With PBE, we obtain for NbMoCN (P3m1) a lattice parameter along the a axis of 2.950 Å and a cell length c of 11.48 Å.
With PBEsol, we obtain for SnSi3O8 (#5) a lattice parameter along the a axis of 7.216 Å, a lattice parameter b of 7.178 Å, a cell length c of 7.232 Å, a density ρ of 2.934 g/cc, an average nearest-neighbor distance of 1.652 Å and an average distance d_avg from Sn to the 4 nearest atoms of 1.944 Å.
With PBEsol, we obtain for Ga substituting for Si in CaAl2Si2 (P-3m1) (25% Ga) a lattice parameter along the a axis of 4.120 Å, a cell length c of 7.160 Å and a relative change in mean atomic volume of 1.758 %.
With PBEsol, we obtain for rock-salt sodium hydride a lattice parameter along the a axis of 4.792 Å. In the lab, NaH (Fm-3m) shows a = 4.897 Å (NaCl type).
With PBEsol, we obtain for PdNi5 (#12) a lattice parameter along the a axis of 8.284 Å, a lattice parameter b of 2.541 Å and a cell length c of 7.015 Å.
Calculations on Co substituting for Pt (next to 1 Al, 3 P and 4 Ti) in Ti2Pt2AlP (R3m) (1 in 8) with PBE yield a lattice parameter along the a axis of 4.152 Å, a cell length c of 20.54 Å, an average nearest-neighbor distance at the 8-coordinate dopant site of 2.441 Å and a relative change in mean atomic volume of -2.221 %.
Calculations on orthorhombic perovskite barium cerium oxide (#62) with r²SCAN yield a lattice parameter along the a axis of 6.234 Å, a lattice parameter b of 8.794 Å, a cell length c of 6.247 Å, a density ρ of 6.312 g/cc, an average nearest-neighbor distance of 2.338 Å and a shortest nearest-neighbor distance of 2.248 Å. When BaCeO3 (Pnma) is measured, a = 4.397 Å (perovskite, pseudocubic cell, 1 formula unit, on the paper's own axes) and the density is 6.355 g/cm³ (perovskite type, X-ray cell volume).
With PBEsol, we obtain for NbZrO4 (#115) (at a (001) biaxial strain of -2.4%) a lattice parameter along the a axis of 3.473 Å and a cell length c of 5.130 Å.
Calculations on TiGeSi (F222) with PBEsol yield a lattice parameter along the a axis of 4.881 Å, a lattice parameter b of 8.356 Å and a cell length c of 8.632 Å.
With PBEsol, we obtain for BaMn2Sb2 (#139) a lattice parameter along the a axis of 4.296 Å and a cell length c of 13.70 Å. In the lab, it shows a = 4.418, c = 14.4 Å (powder, Guinier X-ray diffraction).
With PBEsol, we obtain for NaCl-type scandium monobismuthide a lattice parameter along the a axis of 5.942 Å, a density ρ of 8.041 g/cc, an average nearest-neighbor distance of 2.971 Å and a shortest nearest-neighbor distance of 2.971 Å. Measurements on ScBi (Fm-3m) find a = 5.954 Å (NaCl type, X-ray diffraction).
With PBE, we obtain for S substituting for As in PtAs2 (Pa-3) (12.5% S) a lattice parameter along the a axis of 6.054 Å, an average nearest-neighbor distance at the 4-coordinate dopant site of 2.506 Å and a relative change in mean atomic volume of -0.228 %.